Benchmark for AuGd (Pm-3m)

Lattice constant a. Calculations give 3.546 Å with DFT (LDA). Experiment gives 3.593 Å (diffraction) and 3.601 Å (CsCl type, 298 K).

Volume. Calculations give 23.71 Å³/atom with DFT-r2SCAN, 24.25 Å³/atom with DFT-PBE, 24.25 Å³/atom with SevenNet-0 (machine-learned potential) and 22.3 Å³/atom with DFT (LDA). Experiment gives 23.19 Å³/atom (diffraction) and 23.35 Å³/atom (diffraction).